Computed values

[r²SCAN] Al3BaSn (I4mm, No. 107): V/N = 25.5 Å3/atom
[r2SCAN+rVV10] Au3BaLi2(21-31) slab (P6/mmm, No. 191): E_vac − EF = 2.88 eV
[r²SCAN] AlAs3Sr3 (Cmce, No. 64): K0 = 46 GPa
[r²SCAN] BaO3Pb(1 2 1) slab (Imma, No. 74): γ_surf = 0.91 J/m^2
[HSE06] monoclinic Gd2O3: calculated Eg (direct) = 5.29 eV [observed: optical gap 5.1 eV (roughly, at an unstated temperature, by electron energy-loss spectroscopy, on a thinned polycrystal)]
[HSE06] titanite-type AlCaFO4Si: calculated Eg (direct) = 7.27 eV
[r²SCAN] CsCu2VSe4 (Ama2): rigidity modulus = 10 GPa, modulus of elasticity in tension = 25 GPa
[HSE06] ordered InSb0.75P0.25 (I-42m, No. 121): calculated Eg (direct) = 0.51 eV, calculated Eg^SOC = 0.31 eV
[r²SCAN] Er2NiCu (Amm2): formation energy from the elements = -0.38 eV atom⁻¹
[G0W0 from r2SCAN (with r2SCAN's spin-orbit coupling added)] ordered MgSiAs1.5P0.5 (C2, No. 5): smallest direct bandgap in single-shot GW (G₀W₀) with spin–orbit effects = 2.11 eV, calculated direct QP gap minus fundamental QP gap (G_0W_0, SOC included) = 0.00 eV
[r²SCAN] Al8Ca3O16Pt (Cm, No. 8): magnetic moment = 0.00 μB per atom
[r2SCAN+rVV10] Ge2MnSe4 (C2/m, No. 12): magnetic moment = 0.00 μB per atom
[r2SCAN+rVV10] Si4TeS (P21/m), no spin: formation energy from the elements = -0.04 eV atom⁻¹
[HSE06] CSeY2 (R-3m, No. 166): calculated Eg (direct) = 0.82 eV, calculated Eg^SOC = 0.26 eV
[r²SCAN] HfNb4Sb4(1 2 0) slab (I4/m, No. 87): E_vac − EF = 4.67 eV
[r²SCAN] F3Mg3N (Pm-3m, No. 221): calculated V(dE_g/dV) = -6.57 eV, dE_g/dP = 55.0 meV per GPa, calculated change in the minimum direct gap per unit volumetric strain = -6.57 eV
[r2SCAN+rVV10] Cs4Ga2Se5 (P-1, No. 2): V/N = 35.4 Å3/atom [observed: volume 36.44 Å³/atom (diffraction)]
[r²SCAN] YCoC2 (Amm2): formation energy from the elements = -0.38 eV atom⁻¹
[r2SCAN+rVV10] Pb2Se3Tl (Immm, No. 71): V/N = 28.3 Å3/atom
[r²SCAN] Ca3Fe2O12Re2 (P1, No. 1): formation energy from the elements = -2.28 eV atom⁻¹
[r²SCAN] Al2O5Sn (Cmcm, No. 63): calculated bandgap = 4.05 eV
[learned potential, on a structure that it relaxed and DFT didn't] Ga4Ti2Zr(1 0 1) slab (I4/mmm, No. 139): ΔE_H* (MLFF energy and relaxation, not DFT-relaxed) = -0.46 eV, ΔE_N* (MLFF energy and relaxation, not DFT-relaxed) = -1.16 eV, hydrogen adsorption energy minus nitrogen adsorption energy from a machine-learning force field (MLFF), on an MLFF-optimised structure not optimised by DFT = 0.70 eV
[r²SCAN] CuSbTe (Pnma, No. 62): crystal density = 6.09 g cm⁻³, formation energy with respect to competing phases = -8 meV per atom, cohesive energy Ec = 2.98 eV atom⁻¹, DOS at the Fermi level = 0.03 per eV per atom
[HSE06+D3] ordered Hg0.25Cd0.75Se (P-43m, No. 215): V/N = 27.8 Å3/atom
[r²SCAN] Pd6Sc5Y(1 1 0) slab (P4/mmm, No. 123): γ_surf = 1.24 J/m^2
[r2SCAN+rVV10] Cu2HgS3SeSn (Cm, No. 8): formation energy from the elements = -0.37 eV atom⁻¹
[the study of doping limits (r2SCAN, against HSE06's band edges)] α-GeTe: EC − EF at the n-type doping limit = 0.69 eV, p-type doping limit relative to the valence band maximum = -0.41 eV
[HSE06] Ba2S2SiTe2 (P21/m, No. 11): calculated Eg (direct) = 2.55 eV
[the study of a defect in DD-RSH-CAM (with r2SCAN+rVV10's lattice and size correction)] cinnabar-type HgTe, Po(i): EC − ED (DD-RSH-CAM) = 0.27 eV, DD-RSH-CAM depth of the defect's deepest level from the nearer band edge = 0.30 eV
[r²SCAN] Al3Co (C2/m, No. 12), B(i): volume change on inserting one B atom = -2.6 Å^3, total magnetic moment of the cell with one extra B atom relative to the pristine cell = 0.00 Bohr magnetons
[r²SCAN] Au2BaPt3 (P6/mmm, No. 191): calculated bandgap = 0.00 eV
[r2SCAN+rVV10] La16VCu15Sb32 (I-42m): crystal density = 7.43 g cm⁻³, formation energy with respect to competing phases = 11 meV per atom, cohesive energy Ec = 4.34 eV atom⁻¹, DOS at the Fermi level = 0.30 per eV per atom